tetragonal Pd2CuIn (space group I4/mmm) / LDA / near-Fermi-level density of states (DOS, window half-width ≈ 0.2 eV) 0.249 states/eV per atom / average electron speed at the Fermi level 10.12 10⁵ m/s
tetragonal LaAuN (space group P4/nmm) / TPSS / ΔE_f -0.88 eV/atom
TaCr2 (space group Fd-3m) / PBEsol (remark: without LO-TO splitting) / highest optical phonon frequency at Γ 421 1/cm
L12 PtAu3 / HSE06 / theoretical electronic band gap 0.00 eV
WAl2Cu (space group P4/mmm), on the lattice of WPt2Cu / SG4 / theoretical electronic band gap 0.00 eV
theta-MnN, uniaxially strained by -1.5% along [110] / HSE06 / magnetic moment per atom 0.00 μ_B/atom
orthorhombic Sc2NiZn (space group Amm2) / HSE06 / mean atomic volume 17.9 A^3/atom
M'-LuTaO4 / optB88-vdW / mean atomic volume 12.1 A^3/atom [expt.: volume 11.92 Å³/atom (diffraction)]